DFT results

EAM (force field) gives PdCu8 in I4/mmm a volume of 12.2 Å³/atom.
r2SCAN meta-GGA gives Zr4VCN4 in I4mm a volume of 11.9 Å³/atom.
r2SCAN meta-GGA predicts that LiSn3BiTe5 in R3m has a volume of 31.8 Å³/atom.
PET-OMAD-S (machine-learned potential) predicts that Zr5TiC6 in C2/m has a volume of 12.3 Å³/atom.
r2SCAN meta-GGA gives La3RuIn in P63/mmc a volume of 30.1 Å³/atom.
r2SCAN meta-GGA gives Sr2Zn2In3Ga3 in C2 a volume of 23.4 Å³/atom.
DFT (PBEsol) gives Ti2SiGe3 in Pm a volume of 15.2 Å³/atom.
r²SCAN+rVV10+SOC predicts that NaRaIrH6 in F-43m has a volume of 13.8 Å³/atom.
r2SCAN meta-GGA predicts that Co2Pt2Ni5 in C2/m has a volume of 11.8 Å³/atom.
DFT (PBEsol) gives HfNiP in Pnma a volume of 13.5 Å³/atom.
EAM (force field) gives ordered W0.5Mo0.5 in Amm2 a volume of 15.9 Å³/atom.
DFT (PBEsol) predicts that IrCoPtAl in P4mm has a volume of 13.3 Å³/atom.
rVV10 gives Cu2Sb2S5 in C2/m a volume of 22.7 Å³/atom.
r²SCAN+D4 predicts that LaBiO2Se in P2_1/m has a volume of 21.0 Å³/atom.
r2SCAN meta-GGA gives Rh3Ga in Pm-3m a volume of 13.8 Å³/atom.
HSE06 hybrid DFT predicts that ordered Cd0.6Zn0.4S in Cm has a volume of 23.1 Å³/atom.
In the lab, TmVO4 (I41/amd) shows a volume of 12.66 Å³/atom (diffraction). DFT (PBEsol) gives zircon-type thulium orthovanadate a volume of 12.8 Å³/atom.
r2SCAN meta-GGA predicts that Hf2MnIn in P4/mmm has a volume of 18.4 Å³/atom.
r²SCAN+rVV10 predicts that CoCuInBi in Pmn2_1 has a volume of 17.4 Å³/atom.
r²SCAN+D3(BJ)-ATM gives Ca3PdZn8 in C2/m a volume of 17.8 Å³/atom.
DFT (PBEsol) predicts that Hf4NbMoC4N2 in C2 has a volume of 11.4 Å³/atom.
MACE-MPA-0 (machine-learned potential) gives Y4N3 in I4/mmm a volume of 17.1 Å³/atom.
MACE-MPA-0 (machine-learned potential) gives WNiIrCo in Ama2 a volume of 12.9 Å³/atom.
MS-PBEl predicts that Ga4Si2TeSe in I-4 has a volume of 24.7 Å³/atom.